{"compound": "orthorhombic InGaN2", "space_group": "Pmn21", "system": "uniaxial [010] strain of +1%", "method": "HSE06@PBE", "calculated minimum direct band gap [eV]": 1.226, "experimental value": "In0.5Ga0.5N (alloy, wurtzite, P63mc): band gap = 1.75 eV (film, 295 K, optical absorption)"}
{"compound": "WTe2", "system": "2D sheet", "method": "LAK", "calculated minimum direct band gap [eV]": 1.091}
{"compound": "hexagonal Na6SbBi", "space_group": "P-6m2", "system": "uniaxial [1-100] strain of +0.5%", "method": "LDA", "remark": "doubtful: the gap is so narrow that the bands may be crossed or inverted", "calculated minimum direct band gap [eV]": 0.130}
{"compound": "rutile SnO2", "space_group": "P42/mnm", "system": "+1.5% biaxial strain in the (001) plane", "method": "GW (G0W0 from PBE)", "calculated minimum direct band gap [eV]": 1.813, "experimental value": "unstrained SnO2 (rutile, P42/mnm): band gap = 3.5 eV"}
{"compound": "B1 LiCl", "system": "(110)-plane biaxial strain: -1%", "method": "PBE0", "calculated minimum direct band gap [eV]": 8.745, "experimental value": "unstrained LiCl (NaCl structure, Fm-3m): band gap = 9.4 eV"}
{"compound": "rosiaite (PbSb2O6)", "system": "(11-20)-plane biaxial strain: +1.5%", "method": "mBJ", "calculated minimum direct band gap [eV]": 3.601}
{"compound": "tetragonal Y2O2Se", "space_group": "I4/mmm", "method": "HSE06", "calculated minimum direct band gap [eV]": 3.562}
{"compound": "hexagonal Mg2In2O5", "space_group": "P63/mmc", "system": "biaxially strained by +2% in the (11-20) plane, cell otherwise fixed", "method": "r²SCAN", "calculated minimum direct band gap [eV]": 2.085}
{"compound": "alpha-NaOH", "space_group": "Cmcm", "method": "GLLB-SC", "calculated minimum direct band gap [eV]": 6.876}
{"compound": "tetragonal Cs2LiSbCl6", "space_group": "P4/mmm", "system": "cell parameters taken from Cs2LiSbBr6", "method": "HSE06", "calculated minimum direct band gap [eV]": 1.129}
{"compound": "YAl4N5", "space_group": "R-3m", "method": "rev-vdW-DF2", "calculated minimum direct band gap [eV]": 1.283}
{"compound": "ZnSnS3", "space_group": "R3c", "method": "PBE+D3(BJ)", "calculated minimum direct band gap [eV]": 0.524}
{"compound": "SnSiO4", "space_group": "Cmmm", "system": "-1% biaxial strain in the (001) plane", "method": "GW (G0W0 from PBE)", "calculated minimum direct band gap [eV]": 4.339}
{"compound": "tetragonal SrMgF4", "space_group": "P4/mmm", "method": "HSE06", "calculated minimum direct band gap [eV]": 7.907}
{"compound": "tetragonal Cd4CBr4", "space_group": "I4/mmm", "method": "LDA", "remark": "doubtful: the gap is so narrow that the bands may be crossed or inverted", "calculated minimum direct band gap [eV]": 0.690}
{"compound": "tetragonal SrCaTi2O6", "space_group": "I-42m", "system": "(001)-plane biaxial strain: -3.6%", "method": "HSE06", "calculated minimum direct band gap [eV]": 3.838}
{"compound": "rhombohedral InAlN2", "space_group": "R3m", "system": "cell parameters taken from InGaN2", "method": "PBEsol", "calculated minimum direct band gap [eV]": 0.709, "experimental value": "Al0.5In0.5N (alloy, wurtzite, P63mc): optical gap = 2.56 eV (film, sputtered on sapphire, degenerate n-type 10^20-10^21 cm-3, Burstein-Moss shifted)"}
{"compound": "orthorhombic As2O3", "space_group": "Pccn", "method": "PBE+D3(BJ)", "calculated minimum direct band gap [eV]": 2.941, "experimental value": "As2O3 (monoclinic, P21/c): band gap = 4.0 eV"}
{"compound": "MoSeTe", "space_group": "P-6m2", "method": "PBE", "calculated minimum direct band gap [eV]": 0.662}
{"compound": "tetragonal ZrSiO4", "space_group": "P-4m2", "method": "r2SCANh", "calculated minimum direct band gap [eV]": 3.948}
{"compound": "tetragonal Al3PAs2", "space_group": "I-4m2", "system": "uniaxial [100] strain of +1.5%", "method": "LDA", "calculated minimum direct band gap [eV]": 1.606}
{"compound": "rhombohedral MgZnO2", "space_group": "R-3m", "system": "uniaxial [0001] strain of +4.5%, laterally clamped", "method": "PBE", "calculated minimum direct band gap [eV]": 2.298, "experimental value": "MgZnO2 (alloy, P63mc): band gap = 4.5 eV (film)"}
{"compound": "hexagonal Na3Sb", "system": "biaxially strained by +1.6% in the (0001) plane, cell otherwise fixed", "method": "HSE06@PBE", "calculated minimum direct band gap [eV]": 0.961, "experimental value": "unstrained Na3Sb (α, P63/mmc): band gap = 1.1 eV"}
{"compound": "trigonal Al2PAs", "space_group": "P3m1", "system": "(0001)-plane biaxial strain: +1%", "method": "HSE06@PBE", "calculated minimum direct band gap [eV]": 2.444}